DFT results

Formula	Space group	Case	Functional	Result	measured
fluorite-type LaH2	-	-	DFT-PBEsol	DOS within ~0.2 eV of EF 0.318 states/eV per atom; mean Fermi velocity ⟨vF⟩ 5.070 10⁵ m/s; direction-averaged Drude plasma frequency 3.927 eV; direction-averaged resistivity scaling figure of merit (ρ0λ) 16.88 10⁻¹⁶ Ω m²	LaH2 (Fm-3m): plasma energy = 3.88 eV (film, ellipsometry)
ordered Ta0.5Nb0.5C	P-3m1, no. 164	-	DFT (LDA)	DOS within ~0.2 eV of EF 0.444 states/eV per atom; mean Fermi velocity ⟨vF⟩ 4.375 10⁵ m/s; Hill-averaged shear modulus GH 173.2 GPa; Young's modulus (Voigt–Reuss–Hill average) 439.4 GPa; single-crystal elastic constant C11 534.9 GPa; single-crystal elastic constant C12 149.1 GPa	-
NiAs-type PdTe	-	under biaxial strain of +0.75% in the (0001) plane	WC	DOS within ~0.2 eV of EF 0.508 states/eV per atom; mean Fermi velocity ⟨vF⟩ 5.870 10⁵ m/s	-
NbIr	Pmma	on the lattice of WIr	DFT-PBE	DOS within ~0.2 eV of EF 0.916 states/eV per atom	-
Mo3Ni	Pm-3m	-	vdW-DF2	DOS within ~0.2 eV of EF 0.926 states/eV per atom; mean Fermi velocity ⟨vF⟩ 4.947 10⁵ m/s	-
W2RuPt	Pmm2, no. 25	-	DFT-PBE	DOS within ~0.2 eV of EF 0.787 states/eV per atom; mean Fermi velocity ⟨vF⟩ 4.103 10⁵ m/s	-
Heusler LuNi2Sn	-	-	vdW-DF-cx	DOS within ~0.2 eV of EF 0.654 states/eV per atom; mean Fermi velocity ⟨vF⟩ 3.903 10⁵ m/s	-
B2 RuGa	Pm-3m, no. 221	-	DFT-r2SCAN	DOS within ~0.2 eV of EF 0.839 states/eV per atom; mean Fermi velocity ⟨vF⟩ 5.081 10⁵ m/s	-
ZrS	P4/nmm, no. 129	-	DFT-PBEsol	DOS within ~0.2 eV of EF 0.589 states/eV per atom; mean Fermi velocity ⟨vF⟩ 5.719 10⁵ m/s; direction-averaged Drude plasma frequency 6.394 eV; unscreened plasma energy in the basal plane 7.438 eV; ωp ∥ c 3.462 eV; direction-averaged resistivity scaling figure of merit (ρ0λ) 8.395 10⁻¹⁶ Ω m²	-
nickeline (NiAs)	P63/mmc, no. 194	at 8 gigapascals	DFT-r2SCAN	DOS within ~0.2 eV of EF 0.436 states/eV per atom; mean Fermi velocity ⟨vF⟩ 6.817 10⁵ m/s	-
rock-salt NbC	Fm-3m, no. 225	under biaxial strain of +1.6% in the (111) plane	AM05	DOS within ~0.2 eV of EF 0.371 states/eV per atom; mean Fermi velocity ⟨vF⟩ 7.874 10⁵ m/s; direction-averaged Drude plasma frequency 7.395 eV; unscreened plasma energy in the basal plane 7.323 eV; ωp ∥ c 7.537 eV; direction-averaged resistivity scaling figure of merit (ρ0λ) 7.197 10⁻¹⁶ Ω m²	-
Li3Au	Fm-3m, no. 225	uniaxial [001] strain of -1.5%	DFT-PBE	DOS within ~0.2 eV of EF 0.329 states/eV per atom; mean Fermi velocity ⟨vF⟩ 7.379 10⁵ m/s; E(ε) − E(0) 0.090 meV per atom; uniaxial stress σ (positive in tension) -0.195 GPa	-